DFT results

1. monoclinic OsNa4N3 (Cc): HSE06 hybrid DFT largest sphere-integrated N moment magnitude 0.27 μ_B, largest sphere-integrated Os moment magnitude 0.26 μ_B
2. LaAg2O4 (I41/a): HSE06 hybrid DFT largest sphere-integrated Ag moment magnitude 0.46 μ_B, largest sphere-integrated O moment magnitude 0.13 μ_B
3. Sr3LuFeO6 (R-3c): HSE06 hybrid DFT largest sphere-integrated Fe moment magnitude 4.01 μ_B, largest sphere-integrated O moment magnitude 0.11 μ_B
4. Sr2La2MgMnO8 (C2/m): HSE06 hybrid DFT largest sphere-integrated Mn moment magnitude 2.54 μ_B
5. tavorite lithium iron fluorosulfate: HSE06 hybrid DFT largest sphere-integrated Fe moment magnitude 3.46 μ_B
6. CaV2O4 (P1): HSE06 hybrid DFT largest sphere-integrated V moment magnitude 1.56 μ_B [measured: CaV2O4 (low-temperature monoclinic distorted CaFe2O4 type, P21/c): ordered moment = 1.3 μB (single crystal, for V, 4.2 K, zero-field 51V NMR)]
7. rhombohedral AuPd2Ni3Se8 (R3m): HSE06 hybrid DFT largest sphere-integrated Ni moment magnitude 1.03 μ_B, largest sphere-integrated Pd moment magnitude 0.34 μ_B, largest sphere-integrated Se moment magnitude 0.14 μ_B
8. cubic ULiRb2Cl6 (Fm-3m): HSE06 hybrid DFT largest sphere-integrated U moment magnitude 2.70 μ_B
9. triclinic chromium(III) phosphate (P-1): HSE06 hybrid DFT largest sphere-integrated Cr moment magnitude 2.42 μ_B [measured: CrPO4 (β, CrVO4 type, Cmcm): ordered moment = 2.5 μB (for Cr, neutron diffraction)]
10. Li2PdF5 (Cmcm): HSE06 hybrid DFT largest sphere-integrated Pd moment magnitude 0.59 μ_B
11. tetragonal IrK2CsO4 (I4/mmm): HSE06 hybrid DFT largest sphere-integrated Ir moment magnitude 0.69 μ_B, largest sphere-integrated O moment magnitude 0.22 μ_B
12. Tl2CdFeCl6 (P4mm): HSE06 hybrid DFT largest sphere-integrated Fe moment magnitude 3.59 μ_B
13. monoclinic PtAgF6 (C2/m): HSE06 hybrid DFT largest sphere-integrated Ag moment magnitude 0.62 μ_B
14. ZnMn2GaO6 (P1): HSE06 hybrid DFT largest sphere-integrated Mn moment magnitude 3.32 μ_B
15. monoclinic Cr2Ag5F12 (C2/m): HSE06 hybrid DFT largest sphere-integrated Cr moment magnitude 2.39 μ_B, largest sphere-integrated Ag moment magnitude 0.56 μ_B
16. Ba7Ir(BO3)6 (R-3): HSE06 hybrid DFT largest sphere-integrated Ir moment magnitude 0.52 μ_B
17. trigonal Mn2PbKBr8 (P-3): HSE06 hybrid DFT largest sphere-integrated Mn moment magnitude 4.33 μ_B, largest sphere-integrated Pb moment magnitude 0.11 μ_B
18. triclinic Ti2LiNaO4 (P1): HSE06 hybrid DFT largest sphere-integrated Ti moment magnitude 0.67 μ_B
19. melilite-type CoBa2Si2O7: HSE06 hybrid DFT largest sphere-integrated Co moment magnitude 2.55 μ_B
20. rhombohedral TiKS2 (R3m): HSE06 hybrid DFT largest sphere-integrated Ti moment magnitude 0.81 μ_B
21. monoclinic TiMnLaCaO6 (Pc): HSE06 hybrid DFT largest sphere-integrated Mn moment magnitude 3.27 μ_B
22. brannerite-type copper metavanadate (C2/m): HSE06 hybrid DFT largest sphere-integrated Cu moment magnitude 0.76 μ_B [measured: CuV2O6 (triclinic, P-1): ordered moment = 0.7 μB (for Cu, 0 K, powder neutron diffraction with NMR extrapolation)]
23. CuRhTeO6 (P-31c): HSE06 hybrid DFT largest sphere-integrated Cu moment magnitude 0.83 μ_B, largest sphere-integrated Rh moment magnitude 0.58 μ_B
24. monoclinic NbMnLaCaO6 (Pc): HSE06 hybrid DFT largest sphere-integrated Mn moment magnitude 4.00 μ_B